Calculated properties

MgO<sub>2</sub>Zn (P3m1), +0.5% biaxial strain in the (0001) plane; PBE+D3; computed lowest direct bandgap: 1.761 eV [measured: MgO2Zn (alloy, P63mc): band gap 4.5 eV (film)]
Ge<sub>5</sub>N<sub>8</sub>Si (R-3m), +2.25% shear strain between [11-20] and [1-100]; PBEsol; computed lowest direct bandgap: 1.970 eV